* Ag2CuAsTe4 [I-4], -1% biaxial strain in the (110) plane: HISS (remark: doubtful) computed minimum vertical band gap 0.571 eV
* hexagonal GaN, biaxially strained by -2% in the (10-10) plane: DD-r2SCANH computed minimum vertical band gap 3.728 eV; vs measured: unstrained GaN (wurtzite, P63mc): band gap 3.4 eV (at Γ)
* CI2N2Sr2 [C2/m]: HSE06 hybrid DFT computed minimum vertical band gap 5.124 eV
* CaMoO6Sr2 [C2/m]: HISS computed minimum vertical band gap 4.511 eV, isotropic shear modulus μ (Hill approximation) 55.59 GPa, Young's modulus (Voigt–Reuss–Hill average) 146.0 GPa, Poisson's ratio (Hill) 0.314, polycrystalline P-wave velocity 6.415 km/s, polycrystalline transverse sound velocity 3.343 km/s; vs measured: CaMoO6Sr2 (P21/c): band gap 2.7 eV (powder, diffuse reflectance)
* Ag2MgSnTe4 [I-4]: HISS+SOC computed minimum vertical band gap 1.262 eV
* Al4InP3Se3 [Pmm2], on the lattice of Al4GaP3Se3: HSE06 hybrid DFT computed minimum vertical band gap 2.014 eV
* In2N4ZnZr [Pm]: HSE06 hybrid DFT computed minimum vertical band gap 1.709 eV, hole conductivity effective mass (directional harmonic mean) 0.502 m_e
* Cd3Hg3S2Se4 [P3m1]: HSE06 hybrid DFT computed minimum vertical band gap 0.468 eV
* Bi2O6SnZn [R3]: HSE06 hybrid DFT computed minimum vertical band gap 4.497 eV
* GaInO4Zn [R3m], under +4.5% shear between [0001] and [11-20]: HSE06 hybrid DFT computed minimum vertical band gap 2.931 eV; vs measured: unstrained GaInO4Zn (R-3m): band gap 3.5 eV (single crystal)
* BaZnAsH [P3m1]: DSH computed minimum vertical band gap 2.145 eV
* Cu2ScTe4Y [P2/m]: AM05 (remark: doubtful: the gap is so narrow that the bands may be crossed or inverted) computed minimum vertical band gap 0.490 eV
* AsCd4CsP2 [P4/mmm]: SCAN0 computed minimum vertical band gap 1.863 eV
* monoclinic Ga2S3 [Cc], at 8 GPa: AK13 computed minimum vertical band gap 3.174 eV; vs measured: Ga2S3 (Cc) at ambient pressure: band gap 2.8 eV
* As2Ba4BrH [R-3m], biaxially strained by +3% in the (0001) plane: DSH computed minimum vertical band gap 2.628 eV
* CN4Si2 [Aea2], biaxially strained by -1% in the (001) plane: SCAN0 computed minimum vertical band gap 6.954 eV
* Ag2MgS4Ti [I-4]: OFR2 computed minimum vertical band gap 1.800 eV
* Mg5SSe4 [Immm]: HSE06 hybrid DFT computed minimum vertical band gap 2.701 eV, hole conductivity effective mass (directional harmonic mean) 0.558 m_e
* SbNbO4 [Cmc21], -1.6% biaxial strain in the (001) plane: HSEsol computed minimum vertical band gap 3.501 eV; vs measured: unstrained SbNbO4 (Pna21): band gap 3.12 eV (powder)
* BrCs2KO [P4/mmm]: HSE06 hybrid DFT computed minimum vertical band gap 1.532 eV
* GeO8Zr3 [I-42m], biaxially strained by +1% in the (110) plane: HSE12s computed minimum vertical band gap 6.242 eV
* MoO12Y6 [R-3], +3% uniaxial deformation along [11-20], cell otherwise fixed: HLE17 computed minimum vertical band gap 2.380 eV
* As2Ga3InP2 [P-4m2]: HSE12 computed minimum vertical band gap 1.789 eV
* Sr2PbO4-type Cd2O4Sn, biaxially strained by +2.4% in the (100) plane: r2SCAN+SOC computed minimum vertical band gap 1.053 eV
* GaGeNaO4 [I-4]: r2SCAN meta-GGA computed minimum vertical band gap 4.204 eV
* IrPS [P2_13], uniaxially strained by +3.6% along [001]: evGW0@r2SCAN computed minimum vertical band gap 2.904 eV
* AgAuS [P2_1/m], biaxially strained by +1% in the (100) plane: r2SCANh computed minimum vertical band gap 0.861 eV
* AsBeLi [P6_3mc]: HSE12 computed minimum vertical band gap 2.717 eV
* ScTl2InCl6 [R3], -3% uniaxial strain along [1-100]: HSE06 hybrid DFT computed minimum vertical band gap 3.664 eV
* Nb2S5 [C2/c]: r2SCAN+D3(BJ) computed minimum vertical band gap 0.471 eV
* OZn [R3m]: HSE06 hybrid DFT computed minimum vertical band gap 2.452 eV; vs measured: OZn (P63mc): band gap 3.25 eV (direct)
* cubic AsB [F-43m], uniaxially strained by -2% along [001]: GFN1-xTB (tight binding) computed minimum vertical band gap 3.259 eV; vs measured: unstrained AsB (F-43m): smallest direct gap 4.12 eV (298 K, ellipsometry)